First-principles data

titanium tungsten nitride (TiWN) [P3m1] / DFT-PBE / heat of formation -0.9 eV per atom
sodium lithium selenide (NaLiSe) [F-43m] / DFT (LDA) / computed bandgap energy 2.6 eV
scandium aluminum nitride (ScAl2N3) [I-4m2] / DFT-PBEsol / atomic volume 12 Å3/atom
palladium nickel silicide (PdNiSi4) [P4/mmm], on the lattice of CoNiSi4 / DFT-PBEsol / ρ × λ parallel to the c axis 13.86 10⁻¹⁶ Ω m²
hexagonal diamond silicon [P6_3/mmc] / PW91 / atomic volume 20 Å3/atom [lab value: Si (Fd-3m): volume 20.02 Å³/atom (diffraction)]
TiSiC2 [P-4m2], +2% biaxial strain in the (110) plane, other dimensions held / DFT-PBE / average electron effective mass 0.50 m_e
beryllium zinc sulfide (BeZnS2) [P3m1], +1% uniaxial strain along [0001] / PBE0@PBE / computed bandgap energy 4.9 eV
antifluorite lithium telluride [Fm-3m] / PET-OMAD-S+D3(BJ) (machine-learned potential) / atomic volume 21 Å3/atom [lab value: volume 22.93 Å³/atom (diffraction)]
tantalum zirconium titanium nitride (TaZr2TiN4) [P4/mmm] / DFT-PBE / density of states within about 0.2 eV of the Fermi energy 0.400 states/eV per atom
cubic aluminum antimonide / HSEsol / computed minimum vertical band gap 2.330 eV [lab value: smallest direct gap 2.32 eV (zincblende, 77 K, optical)]
B1 scandium antimonide, at 6 GPa / DFT-PBEsol / electron-phonon coupling constant λ 0.117 / electron mean free path at 300 K 27.20 nm
PbGe3O8 [Immm] / PET-OMAD-S (machine-learned potential) / polycrystalline transverse sound velocity 3.261 km s⁻¹ / Debye temperature derived from elastic moduli 495.2 K